Computed values

crystal  symmetry  case  experiment  theory  remark  result
lutetium scandium tantalum oxide LuScTa2O8  P2, #3  biaxially strained by +1.5% in the (100) plane  -  r2SCAN  -  theoretical smallest direct gap 4.554 eV
NiSeO3  Pnma, #62  biaxially strained by -3% in the (001) plane  -  MACE-MPA-0 (machine-learned potential)  not the ground state  energy relative to the unstrained cell 12.22 meV/atom; mean in-plane stress, positive in tension -5.791 GPa
Ga5Al2As3Sb4  R3m, #160  -  -  r2SCAN  -  energy of formation -0.30 eV/atom
intermetallic La2NiLiSn4  Amm2, #38  with the lattice vectors of La2NiLiGe4  -  PBEsol  -  density of states within about 0.2 eV of the Fermi level 0.327 states/eV per atom
GeSe  I4/mmm, #139  -  GeSe (orthorhombic layered, Pnma): smallest direct gap = 1.21 eV (300 K, photoreflectance)  HSE06  doubtful  theoretical smallest direct gap 1.254 eV
MgCdZnHgTe4  Pmm2, #25  uniaxial [010] strain of +2%, laterally clamped  -  PBEsol  -  theoretical smallest direct gap 0.601 eV
Sc2BiSbO8  Cmmm, #65  -  -  r2SCAN  -  energy of formation -2.39 eV/atom
strontium platinum hydride SrPtH4  Immm, #71  -  -  HISS  -  mean electron mass 0.30 m_e